C18H16N4O2S (P1): calculated and measured properties

### Volume
| source | value | notes |
|---|---|---|
| r2SCAN+rVV10 | 9.3 Å³/atom | calculated |
| measured | 9.73 Å³/atom | 150 K, diffraction |